FeH3 [Pm-3m] by r2SCAN => volume 4 Å³ per atom
BeCu4S5 [R3m] by r2SCAN => volume 17 Å³ per atom
C14H16Cl2N2O6 [P-1], +2.4% biaxial strain in the (100) plane by r²SCAN+D3(BJ) => volume 10 Å³ per atom; vs experiment: unstrained C14H16Cl2N2O6 (P-1): volume 9.91 Å³/atom (180 K, diffraction)
tetragonal Mo2B [I4/mcm], -0.5% biaxial strain in the (001) plane by r2SCAN => volume 12 Å³ per atom; vs experiment: unstrained Mo2B (I4/mcm): volume 12.15 Å³/atom (diffraction)
C30H32N2O2 [P-1], at 4 GPa by r²SCAN+D3(BJ) => volume 7 Å³ per atom; vs experiment: C30H32N2O2 (P-1) at ambient pressure: volume 9.14 Å³/atom (293 K, diffraction)
MnCo2Pt8 [C2/m], -2% biaxial strain in the (100) plane by PBEsol => volume 14 Å³ per atom
NbAuIn [P6_3/mmc] by HSE06 => volume 19 Å³ per atom
Hf4MoIr3 [I4/mmm] by rev-vdW-DF2 => volume 17 Å³ per atom